GGA-PBE predicts that the Ga_In[0] defect (site 2 of 3) in In3Ga2AlN6 [Cm] (36-atom cell) has a computed widest gap near the Fermi level of 0.782 eV and a computed gap between filled and empty levels of 0.782 eV. LDA gives the (100) surface of TiNbO4 [Cmmm] (6.6 Å film) a density of states within about 0.2 eV of the Fermi level of 0.465 states/eV per atom. GGA-PBEsol gives ordered Ga0.5Al0.5Sb (010) [Pmc21] (15.0 Å film) an electron affinity of 4.06 eV. PET-OMat-S (machine-learned potential) predicts that 2H-Au has a volume of 18.0 Å³ per atom. Experimentally, it has a volume of 17.77 Å³/atom (diffraction). LDA predicts that the (11-20) surface of L11 PtCu [R-3m] (9.5 Å film) (remark: doubtful: it includes the strain energy of another functional's geometry) has a surface energy of 2.41 J/m². GGA-PBEsol predicts that LaCu2 (11-20) [P6/mmm] (8.6 Å film) has a work function of 3.50 eV. PBEsol+D3(BJ) gives ordered Mg0.2Cd0.6Zn0.2Te (11-20) [R3m] (4.5 Å film) (remark: doubtful: it includes the strain energy of another functional's geometry) a surface energy of 0.50 J/m². SevenNet-0 (machine-learned potential) predicts that ordered PtGe0.5Si0.5 [P21/m] has a bulk modulus of 120 GPa. RPBE predicts that the (100) face of matlockite (PbFCl) (8.1 Å film) has an electron affinity of 2.87 eV. GGA-PBEsol predicts that InAu2Bi [P-6m2] has a density of states within about 0.2 eV of the Fermi level of 0.344 states/eV per atom and a mean Fermi velocity of 10.39 10⁵ m/s. MACE-MPA-0 (machine-learned potential) gives Sn3Ge2Si4C3 [Cm] (remark: doubtful: it relaxed to a cell whose proportions differ from the given one's by over 8%) a volume of 18.1 Å³ per atom. LDA gives SrSi2 [P4132] (remark: doubtful: it includes the strain energy of another functional's geometry) an energy of formation of -0.43 eV per atom. Measurements on SrSi2 (I41/amd) find a formation enthalpy of -120.9 kJ/mol, or -0.4177 eV/atom (298 K, Knudsen effusion mass spectrometry and weight loss). GGA-PBEsol gives Ge4Si3C (11-20) [R3m] (9.4 Å film) a density of states within about 0.2 eV of the Fermi level of 0.252 states/eV per atom. GGA-PBEsol predicts that Cd5S3SeTe [R3m] has a lattice constant a of 4.249 Å, a lattice constant c of 52.28 Å, a density of 5.270 g/cm³, a mean distance to the nearest neighbour of 2.572 Å and a shortest distance between two atoms of 2.525 Å. optB88-vdW predicts that GeBi2Se2Te2 (10-11) [R-3m] (3.6 Å film) has a surface energy of 0.44 J/m². PBE+D3(BJ) predicts that ordered In0.25Ga0.75Te0.25Se0.75 [P3m1] has a lattice constant a of 7.842 Å and a lattice constant c of 16.21 Å. GGA-PBEsol predicts that the (11-20) surface of ZrWC2 [P-6m2] (4.6 Å film) has a mean distance to the nearest neighbour of 2.050 Å, a distance between the film's outermost nuclei of 3.179 Å and a shortest distance between two atoms of 1.978 Å. Vashishta (force field) gives SiO2 (010) [Pna21] (14.1 Å film) a surface energy of 0.30 J/m². Experimentally, SiO2 (amorphous) has a mean surface energy of 0.259 J/m² (296 K, surface in air, HF solution calorimetry). AM05 gives YAlSi (100) [Cmcm] (6.0 Å film) a work function of 3.11 eV. GGA-PBEsol predicts that the Si_Al defect in CdInAlO4 [R3m] (1 in 4) has a lattice constant a of 3.315 Å, a lattice constant c of 27.09 Å, a mean distance from the doped site to its 5 nearest neighbours of 1.773 Å and a change in volume per atom of -0.020 %. r²SCAN gives Ca2OsH6 (111) [Fm-3m] (16.5 Å film) an electron affinity of 0.82 eV. GGA-PBE predicts that TiCrCo4 [F-43m] has a density of states within about 0.4 eV of the Fermi level of 1.489 states/eV per atom, a spin polarisation near the Fermi level of -10.36 % and a largest spin moment on one atom of 2.604 μB. LDA predicts that HfSSe [C2/m] (remark: doubtful) has a mean electron mass of 0.45 electron masses. GGA-PBEsol predicts that the (11-20) surface of ZrSiC2 [P63mc] (5.0 Å film) has a computed smallest direct gap of 0.156 eV.